Computed values

Formula & Symmetry & Theory & Remark & Result & measured \\
\hline
CaV2O6 & C2/m & BLYP & it relaxed far from the starting structure & lattice constant a 11.006 Å; lattice constant b 3.676 Å; lattice constant c 7.286 Å; cell angle β 99.80 degrees & a = 10.063, b = 3.674, c = 7.04 Å (powder, synchrotron X-ray diffraction, on the paper's own axes) \\
hexagonal MnHoO₃ & P6₃cm & PBEsol & - & bulk modulus 171 GPa & - \\
2H-SnS2 & P-3m1 & optB86b-vdW & - & bulk modulus 34 GPa & bulk modulus = 29 GPa (berndtite, single crystal, isothermal, linear P-V fit to 5 GPa, static compression) \\
tetragonal Mn₂BaAs₂ & I4/mmm & vdW-DF-cx & in its own antiferromagnetic order & net moment 0.00 μB per atom & - \\